With r²SCAN, we obtain for andalusite (Al2SiO5) a theoretical least direct gap of 5.67 eV. In the lab, Al2SiO5 (Pnnm) shows a band gap of 9.2 eV (andalusite, 300 K, normal-incidence specular reflectance).
Calculations on BaSO4 [I41/amd, #141] with HSE yield a theoretical least direct gap of 7.74 eV.
With HSE, we obtain for BaHg2S3 [C2, #5] a theoretical least direct gap of 3.11 eV and a theoretical band gap with spin-orbit coupling of 3.12 eV.
Calculations on chalcopyrite CuBSe2 with HSE yield a theoretical least direct gap of 2.38 eV, a density of 5.68 g/cm³ and an energy above competing phases of -8 meV/atom.
With HSE, we obtain for Ga2SiO5 [Pnma, #62] a theoretical least direct gap of 5.53 eV.
With HSE, we obtain for CaAlSiN3 [Cc, #9] a theoretical least direct gap of 4.76 eV. In experiments on CaAlSiN3 (orthorhombic, Cmc21), the band gap is 4.91 eV.
With HSE, we obtain for K2BaO2 [P-3m1, #164] a theoretical least direct gap of 4.17 eV.
Calculations on Na2GeSe3 [P21/c, #14] with HSE yield a theoretical least direct gap of 2.68 eV and a theoretical band gap with spin-orbit coupling of 2.62 eV. In experiments on it, the band gap is 2.6 eV (absorption edge in optical transmission).
Calculations on Cu4Hf3S8 [P4332, #212] with HSE yield a theoretical least direct gap of 0.55 eV.
With HSE, we obtain for CaTh4(AsO4)6 [P1, #1] a theoretical least direct gap of 6.12 eV.
Calculations on Li2CdGeO4 [I-42m] with HSE yield a theoretical least direct gap of 4.08 eV.
With HSE, we obtain for K2MgGeS4 [Fddd, #70] a theoretical least direct gap of 3.97 eV.
With HSE06+D3, we obtain for famatinite-type In0.25Ga0.75P a theoretical least direct gap of 2.25 eV, a theoretical band gap with spin-orbit coupling of 2.21 eV, a density of 4.46 g/cm³ and an energy above competing phases of 14 meV/atom.
Calculations on CsInBr3 [P21/c] with HSE06+D3 yield a theoretical least direct gap of 2.08 eV, a theoretical band gap with spin-orbit coupling of 1.42 eV, a density of 4.44 g/cm³ and an energy above competing phases of 26 meV/atom.
With HSE, we obtain for Te2SO7 [Pmn21, #31] a theoretical least direct gap of 5.03 eV.
Calculations on RbYS2 [R-3m, #166] with HSE yield a theoretical least direct gap of 4.02 eV and a theoretical band gap with spin-orbit coupling of 3.26 eV. Measurements on RbYS2 (R-3m) find a band gap of 4.04 eV (doped, band edge in photoluminescence excitation).